Simulation summary

At the LDA level, Sr2Hf3S8 [C2/m] shows a calculated energy gap of 1.57 eV.
At the BEEF-vdW level, Sr5Se2S2Te [Cm] shows a cell volume per atom of 31.8 Å3/atom.
According to r2SCAN, SrTa2S5O [Cm] (uniaxial strain ε = +2% along [001]) has a unit-cell edge length a of 6.250 angstrom, a b lattice parameter of 10.21 angstrom, a lattice constant c of 6.413 angstrom, a density of 5.103 g/cm3, an average nearest-neighbor distance of 2.285 angstrom and a shortest S–X distance (X in the first shell) of 2.419 angstrom.
At the r2SCAN level, Ag2CO3 [P21/m] (+0.75% equibiaxial strain in (010)) shows a cell volume per atom of 12.6 Å3/atom. In experiments on unstrained Ag2CO3 (P21/m), the volume is 12.57 Å³/atom (diffraction).
At the PBEsol level, CdAs2 [I4122] (-1.6% uniaxial strain along [001]) shows a strain energy of 1.211 meV/atom and a uniaxial stress (tension positive) of -0.984 GPa.
According to r2SCAN, ordered In0.25Ga0.25Al0.5Sb [P-4m2] has a unit-cell edge length a of 4.426 angstrom, a lattice constant c of 12.52 angstrom, a density of 4.914 g/cm3 and an average nearest-neighbor distance of 2.693 angstrom.
At the LDA level, ordered SnS0.4Te0.6 [Cm] (+2% equibiaxial strain in (001)) shows a cell volume per atom of 28.1 Å3/atom.
At the r2SCAN-L level, ZrTaNiSi3 (zirconium tantalum nickel silicide) [Amm2] shows a formation energy from the elements of -0.40 eV atom⁻¹.
At the HSE06 level, Na2CaHfTe4 [P2/m] (at 8 GPa) shows a first-shell Hf bond distance (max.) of 2.870 angstrom and a volume change of -16.19 %.
At the PBEsol level, MnSnF6 (manganese tin fluoride) [P-1] (remark: not the ground state) shows a net magnetic moment μ of 0.62 μB per atom.
At the r2SCAN+rVV10 level, Hf2PtSi2 [Immm] shows a calculated energy gap of 0.00 eV.
According to DD-PBE0, CsGaS2 (cesium gallium sulfide) [C2] has a calculated energy gap of 5.30 eV.